CoNiCuAl in F4̄3m, (110) surface, d_slab = 7.9 Å | DFT-PBEsol | work function Φ: 4.88 eV
V₁₀Mo in C2/m, (100) surface, d_slab = 10.6 Å | DFT-r2SCAN | calculated band gap Eg: 0.00 eV
Ga₃B₅N₇As in R3m | rVV10 | formation energy from the elements: -0.48 eV per atom
Ti₃C₂O in C2/m, (010) surface, d_slab = 4.5 Å | DFT (LDA) | work function Φ: 3.65 eV
La₄AsTe₃ in I4/mmm | PBEsol+D3(BJ) | D(E) averaged from about 0.4 eV below to about 0.4 eV above EF: 0.584 states/eV per atom
Sc₅CN₄ in I4/m | DFT-PBEsol | formation energy from the elements: -1.67 eV per atom
SrTeSe in Cc | DFT (LDA) (remark: doubtful: it includes the strain energy of another functional's geometry) | enthalpy of mixing ΔH_mix from the C2/c end members SrSe₂ and SrTe₂: 18.30 meV per atom
InSbS₃ in C2/m | HISS | calculated band gap Eg: 2.01 eV
CdI2-type silicon disulfide | DFT (LDA) | volume per atom: 17.2 Å^3/atom; vs experiment: SiS2 (I-42d): volume = 21.34 Å³/atom (diffraction)
Sc3Ag2Ga4 in C2/m, (001) surface, 7.3 Å film | r²SCAN+rVV10 | D(E) averaged from about 0.2 eV below to about 0.2 eV above EF: 0.633 states/eV per atom
Cu3InSe4 in I-42m, (100) surface, 5.6 Å film | DFT-PBEsol | electron affinity χ: 4.30 eV
CaMnAsH in P4/nmm, neutral missing calcium atom, 32-atom host supercell, chemical potentials taken from the elemental phases | MACE-MPA-0 (machine-learned potential) | defect formation energy: 3.46 eV